First-principles data

formula  symmetry  case  theory  result  experiment
lanthanum lutetium oxide  Pnma, orthorhombic  +1.6% biaxial strain in the (010) plane  DFT (PBEsol)  lattice constant a 6.075 Å; lattice constant b 8.200 Å; lattice constant c 5.876 Å; density 8.211 g/cm³; mean distance to the nearest neighbour 2.240 Å; shortest distance from La to its first shell of neighbours 2.360 Å  -
MoZrN2  P-6m2, hexagonal  -0.75% biaxial strain in the (0001) plane  DFT (PBEsol)  lattice constant a 2.914 Å; lattice constant c 5.835 Å; density 8.325 g/cm³; mean distance to the nearest neighbour 2.183 Å; shortest distance from Mo to its first shell of neighbours 2.137 Å; longest distance from Mo to its first shell of neighbours 2.137 Å  -
Ga3AlSb4  Pmm2  +0.75% uniaxial strain along [010]  DFT (PBEsol)  lattice constant a 4.338 Å; lattice constant b 8.743 Å; lattice constant c 6.086 Å; density 5.203 g/cm³; mean distance to the nearest neighbour 2.653 Å; shortest distance from Sb to its first shell of neighbours 2.650 Å  -
Pb4GeSeTe4  R3m, rhombohedral  -  DFT (PBEsol)  lattice constant a 4.419 Å; lattice constant c 54.69 Å; density 8.030 g/cm³; mean distance to the nearest neighbour 3.076 Å  -
GeSi3C3Sn  P3m1, trigonal  at 3 GPa  r2SCAN meta-GGA  lattice constant a 3.356 Å; lattice constant c 11.32 Å; density 4.685 g/cm³; mean distance to the nearest neighbour 1.980 Å; shortest distance from C to its first shell of neighbours 1.847 Å; longest distance from C to its first shell of neighbours 2.212 Å  -
Zr2CeCaO7  Imma, orthorhombic  +1.5% biaxial strain in the (100) plane  DFT (PBE)  lattice constant a 7.381 Å; lattice constant b 7.714 Å; lattice constant c 10.80 Å; density 5.128 g/cm³; mean distance to the nearest neighbour 2.156 Å; shortest distance from Ce to its first shell of neighbours 2.257 Å  -
SiGe  C2/c  -  r2SCAN meta-GGA  lattice constant a 7.845 Å; lattice constant b 7.845 Å; lattice constant c 6.790 Å; density 3.920 g/cm³; mean distance to the nearest neighbour 2.378 Å; β of the conventional cell 125.2 °  -
WC-type tungsten mononitride  -  at 16 GPa  DFT (PBE)  lattice constant a 2.826 Å; lattice constant c 2.874 Å; density 16.53 g/cm³; mean distance to the nearest neighbour 2.174 Å; shortest distance from W to its first shell of neighbours 2.174 Å; longest distance from W to its first shell of neighbours 2.174 Å  WN (hexagonal, P-6m2) at ambient pressure: density 15940 kg/m³; WN (hexagonal, WC type (Bh), P-6m2): a = 2.893, c = 2.826 Å (possibly oxygen-containing)
ZrGeO4  I-4m2  +4.5% biaxial strain in the (110) plane  DFT-LDA  lattice constant a 3.778 Å; lattice constant c 10.66 Å; density 4.996 g/cm³; mean distance to the nearest neighbour 1.950 Å; shortest distance from Zr to its first shell of neighbours 2.028 Å; longest distance from Zr to its first shell of neighbours 2.208 Å  -
AsVO4  Cmcm, orthorhombic  -  DFT (PBE)  lattice constant a 5.501 Å; lattice constant b 8.174 Å; lattice constant c 6.442 Å; density 4.354 g/cm³; mean distance to the nearest neighbour 1.764 Å  -
Ti8CN3  C222  +1.2% biaxial strain in the (001) plane  r2SCAN meta-GGA  lattice constant a 5.954 Å; lattice constant b 8.996 Å; lattice constant c 5.827 Å; density 4.650 g/cm³; mean distance to the nearest neighbour 2.078 Å; shortest distance from C to its first shell of neighbours 2.089 Å  -
Cu2SSe  P3m1, trigonal  -1.5% biaxial strain in the (0001) plane  DFT (PBEsol)  lattice constant a 3.749 Å; lattice constant c 17.00 Å; density 5.731 g/cm³; mean distance to the nearest neighbour 2.261 Å; shortest distance from S to its first shell of neighbours 2.118 Å; longest distance from S to its first shell of neighbours 2.288 Å  -
CoAuLa2Sb4  P-4m2, tetragonal  -  DFT-LDA  lattice constant a 4.340 Å; lattice constant c 10.20 Å; density 8.826 g/cm³; mean distance to the nearest neighbour 2.913 Å; shortest distance from Sb to its first shell of neighbours 2.682 Å; longest distance from Sb to its first shell of neighbours 3.345 Å  -
MnWCoNi  Fmmm  -0.75% biaxial strain in the (001) plane  DFT-LDA  lattice constant a 4.904 Å; lattice constant b 7.284 Å; lattice constant c 9.951 Å; density 13.32 g/cm³; mean distance to the nearest neighbour 2.411 Å; shortest distance from W to its first shell of neighbours 2.451 Å  -
AlFe2  Cmmm, orthorhombic  -  DFT (PBEsol)  lattice constant a 4.021 Å; lattice constant b 6.989 Å; lattice constant c 2.518 Å; density 6.509 g/cm³; mean distance to the nearest neighbour 2.386 Å  -
W3Ta2Ge5Si5  Cm, monoclinic  -2.4% uniaxial strain along [010]  DFT (PBEsol)  lattice constant a 8.143 Å; lattice constant b 4.533 Å; lattice constant c 12.28 Å; density 11.00 g/cm³; mean distance to the nearest neighbour 2.629 Å; shortest distance from Ta to its first shell of neighbours 2.625 Å  -
MoNiP2  P6_3/mmc, hexagonal  -  DFT (PBE)  lattice constant a 3.350 Å; lattice constant c 11.17 Å; density 6.625 g/cm³; mean distance to the nearest neighbour 2.348 Å; shortest distance from P to its first shell of neighbours 2.307 Å; longest distance from P to its first shell of neighbours 2.469 Å  -
TaSbSe5  Pm, monoclinic  at 2 GPa  PBE+D3(BJ)  lattice constant a 5.370 Å; lattice constant b 3.953 Å; lattice constant c 8.949 Å; density 6.193 g/cm³; mean distance to the nearest neighbour 2.551 Å; shortest distance from Sb to its first shell of neighbours 2.631 Å  -
rutile (titanium(IV) oxide)  -  +1.2% biaxial strain in the (110) plane  DFT (PBE)  lattice constant a 4.664 Å; lattice constant c 3.001 Å; density 4.064 g/cm³; mean distance to the nearest neighbour 1.972 Å; shortest distance from Ti to its first shell of neighbours 1.965 Å; longest distance from Ti to its first shell of neighbours 2.034 Å  unstrained TiO2 (rutile, P42/mnm): a = 4.594, c = 2.959 Å, density 4.26 g/cm³ (specific gravity)
In2Ga2P3Sb  Amm2  -0.8% uniaxial strain along [100]  DFT (PBE)  lattice constant a 4.149 Å; lattice constant b 8.322 Å; lattice constant c 11.95 Å; density 4.698 g/cm³; mean distance to the nearest neighbour 2.492 Å; shortest distance from P to its first shell of neighbours 2.407 Å  -
In4GaP2As3  R3m  -  DFT (PBEsol)  lattice constant a 4.185 Å; lattice constant c 51.39 Å; density 5.214 g/cm³; mean distance to the nearest neighbour 2.542 Å; shortest distance from P to its first shell of neighbours 2.503 Å; longest distance from P to its first shell of neighbours 2.557 Å  -
In2MnSr2O6  I4/mmm, tetragonal  -  PBE+U  lattice constant a 3.819 Å; lattice constant c 22.19 Å  -
NiCoMn2  Pmmm, orthorhombic  +0.75% biaxial strain in the (100) plane  DFT (PBE)  lattice constant a 2.509 Å; lattice constant b 3.581 Å; lattice constant c 5.061 Å; density 8.308 g/cm³; mean distance to the nearest neighbour 2.504 Å; shortest distance from Ni to its first shell of neighbours 2.509 Å  -
In3PAsBi  Pm, monoclinic  -0.8% biaxial strain in the (001) plane  DFT (PBE)  lattice constant a 7.714 Å; lattice constant b 4.419 Å; lattice constant c 11.05 Å; density 5.812 g/cm³; mean distance to the nearest neighbour 2.673 Å; shortest distance from Bi to its first shell of neighbours 2.857 Å  -